{"formula": "LaO3Y", "sg": "P3m1", "xc": "SevenNet-l3i5 (machine-learned potential)", "formation energy [eV/atom]": -3.44}
{"formula": "AsIn3P2", "sg": "Imm2", "xc": "DFT-LDA", "formation energy [eV/atom]": -0.21}
{"formula": "Ca2CuO3", "sg": "Immm", "xc": "DFT (PBEsol)", "formation energy [eV/atom]": -2.28}
{"formula": "Na3AgSb4Se7S", "sg": "Cm", "xc": "PW91", "remark": "doubtful: it includes the strain energy of another functional's geometry", "formation energy [eV/atom]": -0.56}
{"formula": "Ge2Si2TiZr", "sg": "F222", "xc": "PET-MAD-S 1.6 (machine-learned potential)", "formation energy [eV/atom]": -0.45}
{"formula": "NTe2TiZr", "sg": "R3m", "case": "two-dimensional (2D) nanosheet, 1 monolayer", "xc": "PBE+D3(BJ)", "formation energy [eV/atom]": -1.02}
{"formula": "Ti2N2ClBr", "sg": "Pmm2", "case": "sheet, 1 layer", "xc": "PET-MAD-S 1.6+D3(BJ) (machine-learned potential)", "formation energy [eV/atom]": -1.77}
{"formula": "ordered Ge1.5Si1.5N4", "sg": "Imm2", "xc": "DFT (PBE)", "remark": "doubtful: it includes the strain energy of another functional's geometry", "formation energy [eV/atom]": -0.35}
{"formula": "Br3CsI3RbSn", "sg": "C2", "xc": "DFT (PBEsol)", "formation energy [eV/atom]": -1.23}
{"formula": "Bi2GeTe4", "sg": "R-3m", "xc": "PET-OMat-S (machine-learned potential)", "remark": "doubtful: it includes the strain energy of another functional's geometry", "formation energy [eV/atom]": -0.18, "measured": "formation enthalpy -149.8 kJ/mol (powder, 298 K, EMF of concentration cells)"}
{"formula": "CaC2", "sg": "Cmcm", "xc": "DFT (PBE)", "formation energy [eV/atom]": -0.07, "measured": "CaC2 (C11, I4/mmm): formation enthalpy -59.8 kJ/mol (298 K)"}
{"formula": "GaN4ScY2", "sg": "Cm", "xc": "DFT (PBEsol)", "formation energy [eV/atom]": -1.37}
{"formula": "GeSb2Te4", "sg": "R3m", "case": "two-dimensional (2D) nanosheet, 1 monolayer", "xc": "PET-OMAD-S (machine-learned potential)", "remark": "doubtful: it includes the strain energy of another functional's geometry", "formation energy [eV/atom]": -0.08}
{"formula": "Ag5CuSn2", "sg": "Pm", "xc": "DFT (PBEsol)", "formation energy [eV/atom]": -0.02}
{"formula": "HfSiTa", "sg": "Pnma", "xc": "PET-MAD-S 1.6 (machine-learned potential)", "formation energy [eV/atom]": -0.74}
{"formula": "Cs4GeI12Sn", "sg": "R-3m", "xc": "r2SCAN meta-GGA", "formation energy [eV/atom]": -1.16}